DFT results

PBE+D3(BJ) run on zirconium rhenium sulfide (ZrReS4) in #187, +1% (0001) biaxial strain finished: strain normal to the (0001) plane = -0.173 %
r2SCAN+SOC run on YB3O6 in Ibam, +1.2% biaxial strain in the (100) plane finished: volume = 9.9 Å³/atom
MS2 run on intermetallic CePdGa6 in #123 finished: theoretical band gap = 0.00 eV
HSE run on HfZrSi2O8 in #82, fixed HfZrGe2O8 cell finished: theoretical smallest direct gap = 5.878 eV
GGA-PBE run on Sc2TaNbRu4Si4 in #6 finished: density of states within about 0.4 eV of the Fermi level = 0.571 states/eV per atom
PET-MAD-S 1.6 (machine-learned potential) run on Cd3SeTe2 in #156, pressure: 3 GPa (remark: without LO-TO splitting) finished: top optical phonon = 193 cm-1
PET-OMat-S (machine-learned potential) run on Cd6SSe2Te3 in C2/m finished: shear modulus (Hill average) = 22.61 GPa, Young's modulus (Hill average) = 59.24 GPa, Poisson's ratio (Hill average) = 0.310, longitudinal speed of sound in a polycrystal = 3.500 km/s, transverse speed of sound in a polycrystal = 1.837 km/s, elastic Debye temperature = 207.1 K
PET-OMat-S (machine-learned potential) run on tantalum tungsten chromium phosphide (TaWCr2P4) in #38, strained +6.75% in shear between [100] and [010] finished: energy relative to the unstrained cell = 32.91 meV/atom, shear stress = 11.06 GPa
GGA-PBEsol run on lithium bismuth oxide (LiBiO3) in #161 finished: bulk modulus = 97 GPa
GGA-PBE run on tungsten selenide (WSe2), 2D slab finished: electron affinity = 3.49 eV
GGA-PBE run on intermetallic Nb3Sn in #221, -0.5% (111) biaxial strain finished: density of states within about 0.2 eV of the Fermi level = 1.027 states/eV per atom, energy relative to the unstrained cell = 1.022 meV/atom, mean in-plane stress, positive in tension = -1.457 GPa
PBE+D3(BJ) run on tungsten molybdenum selenide (W3MoSe8) in #44, -1% (001) biaxial strain finished: hole mass (harmonic mean over directions) = 0.838 m_e, energy relative to the unstrained cell = 1.919 meV/atom, mean in-plane stress, positive in tension = -1.498 GPa
GGA-PBE run on zinc telluride (ZnTe), +3% (001) biaxial strain finished: energy relative to the unstrained cell = 9.589 meV/atom, mean in-plane stress, positive in tension = 1.669 GPa
PW91 run on trigonal BaSi2 finished: volume = 26.0 Å³/atom; vs measured: volume = 25.20 Å³/atom (diffraction)
GGA-PBEsol run on chromium zinc selenide (CrZnSe2) in #156 finished: density of states within about 0.2 eV of the Fermi level = 0.391 states/eV per atom, mean Fermi velocity = 3.012 10⁵ m/s, spin polarisation near the Fermi level = 100 %, largest spin moment on one atom = 3.565 μB
PET-OMAD-S (machine-learned potential) run on Ta3Pb in Pm-3n finished: volume = 18.6 Å³/atom